We ran HSE06 fit to orders, Monte Carlo on orthorhombic rubidium ferrite (RbFeO2) (Pna21, #33) (transition: Néel) and found that its Néel temperature by the fit to orders in HSE06 is 784 K.
When Cr2O3 (R-3c) (transition: Néel) is calculated with HSE06 fit to orders, Monte Carlo, the Néel temperature by the fit to orders in HSE06 is 199 K. When it is measured, the Néel temperature is 307 K (bulk, approximate).
When rhombohedral Ca7O12Ru2 (R32, #155) (transition: Néel) is calculated with HSE06 fit to orders, Monte Carlo, the Néel temperature by the fit to orders in HSE06 is 35 K.
We ran HSE06 fit to orders, Monte Carlo on CuSO4 (C2/c) (transition: Néel) and found that its Néel temperature by the fit to orders in HSE06 is 19 K. In the lab, CuSO4 (Pnma) shows a Néel temperature of 34.5 K.
When MnO (Pca21) (transition: Néel) is calculated with HSE06 fit to orders, Monte Carlo, the Néel temperature by the fit to orders in HSE06 is 195 K. When MnO (rock-salt, Fm-3m) is measured, the Néel temperature is 116 K (neutron diffraction).
We ran HSE06 fit to orders, Monte Carlo on grattarolaite (Fe3O7P) (transition: Néel) and found that its Néel temperature by the fit to orders in HSE06 is 204 K. Measurements on Fe3O7P (R3m) find a Néel temperature of 175 K (magnetic susceptibility).
We ran HSE06 fit to orders, Monte Carlo on trigonal La2O9Tc3 (P-3c1, #165) (transition: Néel) and found that its Néel temperature by the fit to orders in HSE06 is 692 K.
We ran HSE06 fit to orders, Monte Carlo on orthorhombic terbium chromite (transition: Néel) and found that its Néel temperature by the fit to orders in HSE06 is 83 K. In the lab, it shows a Néel temperature of 158 K (perovskite).
When monoclinic Cu2NaO2 (C2/m, #12) (transition: Néel) is calculated with HSE06 fit to orders, Monte Carlo, the Néel temperature by the fit to orders in HSE06 is 13 K. In the lab, Cu2NaO2 (Pnma) shows a Néel temperature of 11.5 K (by magnetic susceptibility, on a single crystal).
When rocksalt cobalt(II) oxide (transition: Néel) is calculated with HSE06 fit to orders, Monte Carlo, the Néel temperature by the fit to orders in HSE06 is 276 K. Experimentally, it has a Néel temperature of 293 K (rock-salt).
We ran HSE06 fit to orders, Monte Carlo on tetragonal FeO7SbSr3 (I4mm, #107) (remark: classical, and 374 K with the quantum factor) and found that its Néel temperature by the fit to orders in HSE06 is 267 K.
When tetragonal lithium manganese(III) oxide (LiMnO2) (I41/a, #88) (transition: Néel) is calculated with HSE06 fit to orders, Monte Carlo, the Néel temperature by the fit to orders in HSE06 is 84 K. When LiMnO2 (Pmmn) is measured, the Néel temperature is 261.5 K (by neutron diffraction, on a powder).